| crystal | symmetry | case | method | result | expt. |
|---|---|---|---|---|---|
| Bi2LaO4Cl | P4/mmm, No. 123 | - | HSE06 | calculated direct band gap 2.84 eV; mass per unit volume 7.63 g/cm3; energy above the convex hull of competing phases -32 meV/atom | Bi2LaO4Cl (P21/c): band gap 2.79 eV (powder, optical absorption edge) |
| InLuEr | P6_3/mmc, No. 194 | - | r²SCAN | compression modulus 62 GPa | - |
| Ca2P2Se6 | P21/c | (010) surface | r²SCAN | specific surface energy 0.3 J m⁻² | - |
| Ti2ScN | Cmmm, No. 65 | - | r²SCAN | r2SCAN resistivity of a square wire of width 8 nm at 300 K, including any spin-orbit correction 36.2 μΩ·cm; r2SCAN Drude scattering time τ of electrons at 300 K, including any SOC correction 11.1 fs; phonon contribution to the resistivity at 77 K from Ziman's formula with the r2SCAN functional and any spin-orbit coupling (SOC) correction 2.78 μΩ·cm; ħω_p (r2SCAN, incl. any SOC correction) 3.72 eV; relative increase in electron-phonon resistivity with temperature at 300 K in r²SCAN (spin-orbit correction included, if any) 0.418 % per K; ratio of the largest to the smallest principal resistivity 1.47 | - |
| BaPd2As2 | P4/mmm | - | r²SCAN | magnetization M 0.0 μB per atom | - |
| Hf3SiO8 | I-42m | - | r²SCAN | mass per unit volume 9.07 g/cm3; energy above the convex hull of competing phases 58 meV/atom; atomization energy per atom 7.44 eV atom⁻¹ | - |
| TiBi2O5 | Cmc2_1, No. 36 | - | Boltzmann equation in r²SCAN | proportion of κL due to wave-like phonon tunnelling at 300 K (Boltzmann equation, r2SCAN) 35.28 %; r2SCAN Boltzmann-transport lattice thermal conductivity anisotropy (highest/lowest direction) at 300 K 1.40; r2SCAN BTE phonon thermal conductivity κph in the direction of poorest heat conduction at 300 K 1.12 W/mK; average phonon linewidth-to-frequency ratio at 300 K from the Boltzmann transport equation with r2SCAN 6.02 %; mean phonon thermal conductivity at 300 K calculated with the r2SCAN functional 1.34 W/mK | - |
| InZn2CuS4 | Pmn2_1, No. 31 | - | r²SCAN | cell volume per atom 20 Å^3/atom | - |
| Ir5Fe3 | Cmmm, No. 65 | - | r²SCAN | magnetization M 0.0 μB per atom | - |
| AlSiO3 | P-31m, No. 162 | - | r²SCAN+rVV10 | mass per unit volume 3.20 g/cm3; energy above the convex hull of competing phases 88 meV/atom; atomization energy per atom 6.40 eV atom⁻¹ | - |
| Ti3GaC | Pm-3m | - | r²SCAN | cell volume per atom 14 Å^3/atom | - |
| Zn2SiO4 | Pnma | - | HSE06, of the electrons alone, at long wavelengths | n_max − n_min 0.042; real part of the refractive index 1.801 | Zn2SiO4 (R-3): refractive index 1.72; Zn2SiO4 (rhombohedral, R-3): size of the birefringence 0.02 |